* InKO2 (R-3m): r2SCAN+rVV10 ΔHf -1.9 eV/atom
* perovskite rubidium manganese fluoride (Pm-3m): r2SCAN+U net magnetization 0.0 μB per atom
* alpha-copper pyroarsenate: r2SCAN+DMFT at 600 K, paramagnetic maximum instantaneous local moment along a single axis (DMFT) 0.95 μB, largest long-lived local moment of the paramagnet along a single axis from dynamical mean-field theory 0.89 μB
* MoPt2-type Pt2W: r2SCAN net magnetization 0.0 μB per atom
* Mg2P2Se6 (R-3), (0001) surface: r2SCAN+rVV10 surface energy 0.1 J m-2
* Mn3Ca2O8 (C2/m): r2SCAN maximum atomic magnetic moment μ_max 2.51 μB, magnetisation μ0M 0.00 T, energy advantage of parallel spin alignment over the best alternative arrangement -11 meV per magnetic atom [experiment: ordered moment 2 μB (for Mn, 4 K, neutron powder diffraction)]
* Li5PS4Cl2 (Amm2): r2SCAN+rVV10 net magnetization 0.0 μB per atom
* K2TeS4 (C2/m): r2SCAN+rVV10 atomic volume 26 Å³ per atom
* CoBa2O4 (Pnma): r2SCAN density 5.62 g/cm³, energy relative to the most stable decomposition products -11 meV/atom, cohesive energy 5.17 eV/atom
* Cd2HgSe2S (Cmc21): GW (G0W0@HSE06) computed band gap 1.6 eV
* Ag2Nb (P6/mmm): the RPA on formation and cohesion (on r2SCAN's orbitals) cohesive energy in the random-phase approximation 3.92 eV/atom, formation energy from exact exchange plus RPA correlation (EXX+RPA) 0.23 eV/atom
* InZnAgTe3 (Cm): G0W0@r2SCAN computed Eg,dir − Eg (G0W0, no excitonic effects) 0.00 eV
* AgFeSe2O8 (C2/m): the RPA on the spins' coupling (on r2SCAN+U's orbitals) E_AFM − EFM (RPA) -7 meV per magnetic atom
* Al3FeSi2 (Pbcn): r2SCAN+DMFT at 600 K with a fixed double counting, paramagnetic charge gap of the paramagnetic DMFT solution 0.0 eV, DMFT quasiparticle mass enhancement m*/mb 1.08, γ per formula unit (DMFT) 4.2 mJ/(mol K²), maximum instantaneous local moment along a single axis (DMFT) 1.56 μB, largest long-lived local moment of the paramagnet along a single axis from dynamical mean-field theory 0.09 μB
* MoHfN (P4/nmm): the RPA on the bulk modulus (on r2SCAN's orbitals) B_RPA 269 GPa
* tetragonal strontium magnesium tungstate: r2SCAN atomic volume 12 Å³ per atom